Calculated properties

As measured, unstrained ZnSiO3 (C2/c) has a volume of 11.05 Å³/atom (diffraction). Calculations on zinc metasilicate (ZnSiO3) in Ibam, no. 72 (-0.75% uniaxial deformation along [100]) with PET-OMat-S (machine-learned potential) yield a volume of 14 Å³ per atom. Calculations on MgZn4S5 in R3m, no. 160 (biaxial ε∥ = +1.5%, (0001) plane) with PBE yield a volume of 21 Å³ per atom. Calculations on Pb2AlNbO6 in Pmm2, no. 25 with LDA yield a volume of 12 Å³ per atom. Calculations on ZrSSe in P3m1 (+1.2% uniaxial strain along [11-20]) with GFN1-xTB (tight binding) (remark: doubtful: it relaxed to a cell whose proportions differ from the given one's by over 8%) yield a volume of 23 Å³ per atom. With SevenNet-0 (machine-learned potential), we obtain for Ta3Ti2C5 in C2/m, no. 12 a volume of 11 Å³ per atom. With PBE+D3(BJ), we obtain for NbWMo2S8 in Pmm2, no. 25 (biaxial ε∥ = -1%, (010) plane) a volume of 17 Å³ per atom. Calculations on FeCoPtNi in Pmmm (+0.8% biaxial strain in the (001) plane) with SevenNet-l3i5 (machine-learned potential) yield a volume of 12 Å³ per atom. Calculations on Pt3Zn3SnSb in Pmm2, no. 25 with PBE yield a volume of 17 Å³ per atom. With r²SCAN, we obtain for cobalt(II) aluminate (CoAl2O4) in Fd-3m, no. 227 (remark: not the ground state) a volume of 9 Å³ per atom. Calculations on Pb4SSe2Te in Pmm2 (at 4.5 GPa) with optB86b-vdW yield a volume of 28 Å³ per atom. Calculations on MgZnSe2 in Cm with PBEsol yield a volume of 24 Å³ per atom. Calculations on In3Cu5O4 in Pm, no. 6 (at 6 GPa) with PBE yield a volume of 15 Å³ per atom. With rSCAN, we obtain for LiRhIn2 in Fm-3m, no. 225 a volume of 17 Å³ per atom. Calculations on TaPI in P-6m2, no. 187 with r2SCAN+D3(BJ) yield a volume of 23 Å³ per atom. Measurements on unstrained NiSi2 (Fm-3m) find a volume of 13.17 Å³/atom (diffraction). With MACE-MPA-0 (machine-learned potential), we obtain for nickel disilicide (NiSi2) in Fm-3m, no. 225 (biaxial ε∥ = +0.75%, (001) plane) a volume of 14 Å³ per atom. Experiment gives unstrained Nb3Te4 (P63/m) a volume of 25.69 Å³/atom (diffraction). With SevenNet-0 (machine-learned potential), we obtain for Nb3Te4 in P63/m, no. 176 (-2% uniaxial deformation along [1-100]) a volume of 26 Å³ per atom. Calculations on Mg3CuO4 in C2/m, no. 12 with MACE-MPA-0 (machine-learned potential) yield a volume of 10 Å³ per atom. Calculations on Pb4SnS3Se2 in I4mm, no. 107 (+0.5% uniaxial deformation along [100]) with r²SCAN yield a volume of 28 Å³ per atom. Calculations on CoSnAs6O18 in P1, no. 1 with PBE+U yield a volume of 17 Å³ per atom. When unstrained NaLuS2 (R-3m) is measured, the volume is 21.49 Å³/atom (293 K, diffraction). With PBE, we obtain for sodium lutetium sulfide (NaLuS2) in R-3m, no. 166 (+3% uniaxial deformation along [1-100]) a volume of 22 Å³ per atom. As measured, SnSe (Fm-3m) has a volume of 27.27 Å³/atom (diffraction). With PBEsol, we obtain for NaCl-type stannous selenide a volume of 26 Å³ per atom. With PBEsol, we obtain for ZrHfO4 in P-4m2, no. 115 a volume of 11 Å³ per atom. Calculations on Hf2WCrN2 in P4mm, no. 99 with r²SCAN yield a volume of 12 Å³ per atom. Calculations on SrHfCu10 in P6/mmm, no. 191 (biaxial ε∥ = -1.5%, (10-10) plane) with LAK yield a volume of 15 Å³ per atom.